Computed values

Crystal & Symmetry & Case & Functional & Remark & Result & expt. \\
\hline
Rb$_{2}$Au$_{2}$Zr$_{2}$PN$_{3}$ & Fmm2 & - & HSE06@PBE & - & calculated band gap E$_{g}$ 1.09 eV & - \\
SrPbZrSnO$_{6}$ & I-4 & - & HSE06 hybrid DFT & - & calculated direct band gap 4.542 eV & - \\
CdZnSe$_{2}$ & Pmc2$_{1}$ & with the lattice vectors of CdZnS$_{2}$ & DFT (PBE) & without LO-TO splitting & ω$_{max}$(Γ) 264 1/cm & - \\
Si$_{3}$Ge$_{3}$P$_{8}$ & Pm & - & MACE-MPA-0 (machine-learned potential) & - & atomic volume 21.6 Å³/atom & - \\
Ge3Si5 & Cm & - & DFT (PBEsol) & - & cell length a 12.93 angstrom; b 3.905 angstrom; c 6.748 angstrom; mass density 3.547 g cm⁻³; average nearest-neighbour interatomic distance 2.372 angstrom; cell angle beta (conventional cell) 100.1 degrees & - \\
Hf$_{2}$N$_{2}$Te & P-3m1 & - & WC & - & N(E) within ~0.2 eV of E$_{F}$ 0.120 states/eV per atom & - \\
ScGaAlInO$_{6}$ & R3 & uniaxial [0001] strain of +1.5% & GW (G0W0@PBEsol) & - & calculated band gap E$_{g}$ 5.08 eV & - \\
Cd$_{3}$SeTe$_{2}$ & Imm2 & (001) plane strained biaxially by +0.75% & DFT (PBEsol) & - & calculated direct band gap 0.482 eV & - \\
AlCl₃ & #12 & +2.4% biaxial strain in the (001) plane, other dimensions held & HSE06@PBE & - & calculated direct band gap 6.610 eV & - \\
BaScGa8 & C2/m & - & optB88-vdW & doubtful: it includes the strain energy of another functional's geometry & enthalpy of formation -0.34 eV atom⁻¹ & - \\
WPtSe$_{4}$ & Pmn2$_{1}$ & with the lattice vectors of WSnSe$_{4}$ & rev-vdW-DF2 & - & N(E) within ~0.4 eV of E$_{F}$ 0.553 states/eV per atom & - \\
NaCrN$_{2}$ & I-42d & (001) plane strained biaxially by +1.6% & AM05 & - & N(E) within ~0.2 eV of E$_{F}$ 0.461 states/eV per atom; spin polarization around the Fermi energy 24.51 %; largest on-site spin moment 0.905 μ_B & - \\
W$_{3}$Hf$_{4}$MoSi$_{8}$ & Pm & - & r2SCAN meta-GGA & doubtful: it relaxed to a cell whose proportions differ from the given one's by over 8% & enthalpy of formation -0.37 eV atom⁻¹ & - \\
Zr$_{2}$SnPtS$_{8}$ & C2/m & - & HSE06@PBE & - & calculated direct band gap 1.319 eV & - \\
TiNbO$_{4}$ & I-4m2 & (001) plane strained biaxially by +3.6% & DFT (PBE) & - & N(E) within ~0.2 eV of E$_{F}$ 0.564 states/eV per atom; spin polarization around the Fermi energy 59.93 %; largest on-site spin moment 0.415 μ_B; strain energy per atom 27.03 meV/atom; mean biaxial stress (tension positive) 9.826 GPa & - \\
tetragonal PbTiO$_{3}$ & - & uniaxial [110] strain of -0.75% & SevenNet-0 (machine-learned potential) & - & atomic volume 14.3 Å³/atom & unstrained PbTiO3 (P4mm): volume 12.66 Å³/atom (90 K, diffraction) \\
SnSe$_{2}$ & - & 2D form & HSEsol & - & calculated direct band gap 1.037 eV & - \\
CuPF$_{4}$ & Cmmm & at 12 GPa & DFT (PBEsol) & - & net spin moment 0.04 μB/atom & - \\
BiSbTe & P3m1 & uniaxial [1-100] strain of +1.5% & DFT (PBEsol) & doubtful & strain energy per atom 0.705 meV/atom & - \\
ScGa3O6 & Cm & - & DFT (PBEsol) & - & atomic volume 10.6 Å³/atom & - \\
Ga$_{3}$Sc$_{2}$InN$_{6}$ & P3m1 & - & PET-OMat-S+D3(BJ) (machine-learned potential) & - & polycrystalline shear modulus in the Voigt-Reuss-Hill approximation 118.5 GPa; modulus of elasticity (Hill average) 296.9 GPa; c$_{11}$ 383.7 GPa; c$_{12}$ 126.0 GPa; c$_{13}$ 91.83 GPa; c$_{33}$ 415.1 GPa & - \\
Ta$_{3}$Ti$_{3}$C$_{4}$ & P3m1 & - & DFT (PBEsol) & - & atomic volume 12.5 Å³/atom & - \\
SbVSe$_{4}$ & P-6m2 & with the lattice vectors of SbVS$_{4}$ & DFT-LDA & - & N(E) within ~0.2 eV of E$_{F}$ 0.659 states/eV per atom; spin polarization around the Fermi energy -19.22 %; largest on-site spin moment 0.653 μ_B & - \\
Mg$_{2}$CdZnTe$_{4}$ & Pm & - & DFT (PBE) & - & calculated direct band gap 1.395 eV & - \\